Computed values

compound; space group; method; atomic volume [A^3/atom]; experiment
Hf2C; R-3m, rhombohedral; r2SCAN; 16; -
Cd2HfO4; Pnma, orthorhombic; r2SCAN; 13; -
Li3Ta3OS2F12; P4/n, tetragonal; r2SCANh; 16; -
Ni3Ge4; C2/m; r2SCAN; 14; -
Pb5As2; R-3m, rhombohedral; optB86b-vdW; 29; -
Ti4O5; I4/m, tetragonal; r2SCAN+U; 11; -
pyrite-type magnesium ditelluride; -; r2SCAN; 30; volume = 28.89 Å³/atom (diffraction)
Mo2SiSe2S4; P-3m1, trigonal; r2SCAN+rVV10; 19; -
strontium manganese trioxide; Pm-3m, cubic; HSE06; 11; SrMnO3 (P63/mmc): volume = 11.64 Å³/atom (diffraction)
boron monoselenide; R-3m, rhombohedral; optB86b-vdW; 16; -
Sc2Hf5N8; I4/mmm, tetragonal; PBEsol; 12; -
ZnGa2SnP4; I-42m, tetragonal; r2SCAN; 21; -
KBeP3O9; P2_12_12_1, orthorhombic; r2SCAN+rVV10; 13; volume = 13.77 Å³/atom (diffraction)
LuAgMg4S6; Fddd, orthorhombic; r2SCAN; 19; -
NbWO5; P4/n, tetragonal; r2SCAN+U; 14; -
Fe2OsBe2Si3; P4/mmm; r2SCAN; 10; -
CuSe; P63/mmc; HSE06+D3; 19; -
NaCo2As2; I4/mmm; r2SCAN; 17; -
YTiGe; I4/mmm; LDA; 20; volume = 20.85 Å³/atom (diffraction)
Ti3N5; P4/nmm, tetragonal; r2SCAN; 11; -
HfSi2O6; Pbcn, orthorhombic; r2SCAN; 13; -
Na2CrO2; P-3m1, trigonal; r2SCAN; 13; -
nitrosyl hexafluorophosphate; Pc, monoclinic; r2SCAN+rVV10; 12; -
Pd2Au3; C2/c, monoclinic; r2SCAN; 16; -
CaBeGe; P6_3/mmc, hexagonal; r2SCAN; 19; -
trisodium niobate; I-43m, cubic; r2SCAN+rVV10; 12; Na3NbO4 (C2/m): volume = 12.25 Å³/atom (300 K, diffraction)
ZnTi4N5; I4/m, tetragonal; r2SCAN; 10; -
HfNb12O29; I-4m2, tetragonal; r2SCAN; 13; -
PdPb; Pnma, orthorhombic; r2SCAN; 21; -
SrLa3Sb4Te4; P4mm, tetragonal; r2SCAN+rVV10; 31; -
BaYAlTiO6; Cm; HSEsol; 11; -
Ag3SnGe3SiP6; I222; r2SCAN+rVV10; 20; -